Simulation summary

We ran r2SCAN meta-GGA on FeP4Si4 [P1, #1] and found that its V/N is 15.9 Å³/atom.
We ran r²SCAN+rVV10 on CCl2NNd3 [R3m, #160] and found that its V/N is 22.0 Å³/atom.
When AsRb3Te4Tl [P3, #143] is calculated with r²SCAN+rVV10, the V/N is 39.5 Å³/atom.
We ran r²SCAN+U on Al3Fe4LaO12 [P1, #1] and found that its V/N is 9.8 Å³/atom.
We ran r²SCAN+rVV10 on zincblende CdTe and found that its V/N is 34.8 Å³/atom. Experimentally, it has a volume of 34.01 Å³/atom (diffraction).
When AuBiSb [C2, #5] is calculated with r2SCAN meta-GGA, the V/N is 29.2 Å³/atom.
We ran DFT (PBEsol) on As2NbRu2Zr [P-4m2, #115] and found that its V/N is 17.7 Å³/atom.
We ran PBE0 on C2Li2MgO6 [C2, #5] and found that its V/N is 10.8 Å³/atom.
When witherite (BaCO3) [Pnma, #62] is calculated with DFT (PBE), the V/N is 15.9 Å³/atom. Experimentally, it has a volume of 15.19 Å³/atom (diffraction).
We ran r2SCAN meta-GGA on Ba2LuO6Ru [Fm-3m, #225] and found that its V/N is 14.2 Å³/atom. Experiment gives Ba2LuO6Ru (Fm-3m) a volume of 14.15 Å³/atom (diffraction).
We ran r2SCAN meta-GGA on CrFeNi2 [P42/mmc] and found that its V/N is 11.4 Å³/atom.
We ran r²SCAN+rVV10 on Bi2MoO6 [Pca21] and found that its V/N is 13.5 Å³/atom. Experiment gives it a volume of 13.64 Å³/atom (diffraction).
When F6InLu [Fm-3m, #225] is calculated with PBE0, the V/N is 18.7 Å³/atom.
We ran r²SCAN+rVV10 on Cs2AuGaCl6 [I4/mmm] (no spin) and found that its V/N is 28.2 Å³/atom.
When LaRbSe2 [R-3m, #166] is calculated with HSE06 hybrid DFT, the V/N is 34.3 Å³/atom. When LaRbSe2 (R-3m) is measured, the volume is 33.60 Å³/atom (153 K, diffraction).
We ran r2SCAN meta-GGA on H4Li6MgSi [I4/mmm, #139] and found that its V/N is 10.9 Å³/atom.